Calculated properties

crystal, symmetry, case, lab value, method, remark, result
TiV2Ru5Ge2, No. 127, -, -, r2SCAN, -, density 9.03 g/cm³; energy above competing phases 419 meV/atom; cohesive energy 5.45 eV/atom; states at Fermi level 0.50 per eV per atom
Al/H/1-layer Si/GaP(110), -, -, -, our DFT code (r²SCAN), -, electron barrier 0.940 eV
"ZnTe, doped with 10^19.42 cm⁻³ P, grown at 1000 °C with anion share 0.4", -, -, -, HSE (33% exact exchange) with PBEsol spin-orbit shift, -, acceptor level 0.0447 eV
spinel cadmium gallate, No. 227, neutral vacancy on the oxygen sublattice, -, r2SCAN, -, change of the net moment by a vacancy 0.00 μB
La2Cu8Al2H, P2, no spin, -, r2SCAN, -, volume 15.2 Å³ per atom
LaMg2, No. 227, -, -, LDA, -, formation energy -0.10 eV per atom
Mo3N2S6, No. 38, -, -, r2SCAN, -, electronic permittivity by r2SCAN 7.35
chalcopyrite copper aluminum telluride, -, pH: 7, -, "a Pourbaix diagram (r²SCAN, with tabulated energies of ions and oxides)", -, "driving force to decompose in water at pH 7 and 0 V 0.72 eV per atom; share of its atoms other than O and H that dissolve or leave as gas at pH 7 and 0 V 0.0 %; volume of the solids with oxygen that it turns into at pH 7 and 0 V, over its own 0.4"
Fe3GaAlB3, No. 63, -, -, r2SCAN, -, magnetic moment 0.00 μB per atom
YNi4As2(001) surface, No. 136, spin polarization neglected, -, r2SCAN, -, surface energy 1.65 J/m²
magnesium selenite, No. 148, -, MgSeO3 (amorphous): formation enthalpy = -892.22 kJ/mol (298 K), HSE06+D3, -, formation energy -1.70 eV per atom
Sc2AlSi2, P4/mbm, "(100) surface, another cut", -, r2SCAN, -, surface energy 1.41 J/m²
thallium antimony telluride, No. 166, -, -, r²SCAN+rVV10, -, magnetic moment 0.00 μB per atom
"Si: silicon with 1 B and 1 F added, and 3 Si removed, in charge state −1, structure 3bc032", -, -, -, r2SCAN, -, energy from the start -0.03 eV
"beryllium-doped BAs containing 40 mol% BP, with a dopant concentration of 10^17.3 cm⁻³, after growth in 10^−1 bar of hydrogen at 900 °C and anion share 0.5 followed by annealing at 700 °C", -, -, -, VASP (PBEsol with hybrid band edges), -, log10 of the holes per cm³ 17.22; supersaturation -0.694 eV
KPaO3, Pm-3m, -, -, r²SCAN+rVV10, -, density 6.44 g/cm³; energy above competing phases -62 meV/atom; cohesive energy 6.66 eV/atom
RbAuTe(11-21) surface, No. 194, -, -, PBE, -, surface energy 0.21 J/m²
"Pt3Rh/Rh(111) (T = 250 °C, p = 3000 Pa)", -, -, -, RPBE, counted from water less hydrogen, energy of adsorbed O 1.48 eV
ScNiGe(101) surface, No. 62, -, -, "PET-MAD, on a structure that it relaxed and DFT didn't", -, "adsorption energy of H by a learned potential, which relaxed the structure -0.97 eV; adsorption energy of C by a learned potential, which relaxed the structure 1.88 eV; adsorption energy of CH3 by a learned potential, which relaxed the structure -0.24 eV"
LiPt2Al(110) surface, No. 225, -, -, r²SCAN+rVV10, -, surface energy 1.67 J/m²
LaEuN2, No. 166, -, -, r2SCAN, -, formation energy -1.27 eV per atom
germanium containing 10^19.95 gallium atoms per cm³ and grown at 800 °C, -, -, -, VASP (PBEsol with hybrid band edges), "in holes, at the solubility limit", log10 of the doping limit per cm³ 20.58
ThAu(010) surface, No. 63, -, -, r2SCAN, -, surface energy 1.00 J/m²
TaRhTe2, No. 156, -, -, r2SCAN, -, magnetic moment 0.00 μB per atom
CsSb4O6I(0001) surface, No. 191, -, -, "HSE06, with the vacuum from r²SCAN+rVV10", -, ionisation energy by HSE06 at the most stable face 6.22 eV; electron affinity by HSE06 2.93 eV
Ni2RuZnGa2, No. 65, -, -, r2SCAN, -, magnetic moment 0.00 μB per atom
Cs2CaI4, No. 139, -, -, DD-RSH-CAM with spin-orbit coupling, -, computed band gap 6.22 eV
CeNiGa2, Cmcm, -, -, r2SCAN, -, volume 18.6 Å³ per atom
LiBiTeO6, No. 146, -, -, optB86b-vdW, -, magnetic moment 0.00 μB per atom
TiAu5Cd, No. 8, -, -, r2SCAN, -, volume 17.7 Å³ per atom
"WS2, doped with 10^20.52 cm⁻³ Nb, grown at 1100 °C with anion share 0.78", -, -, -, HSE06 defect energies with mass action, "in holes, at the solubility limit", log10 of the doping limit per cm³ 20.64
LiLuO2, No. 141, -, -, HSE06, -, computed least direct gap 5.89 eV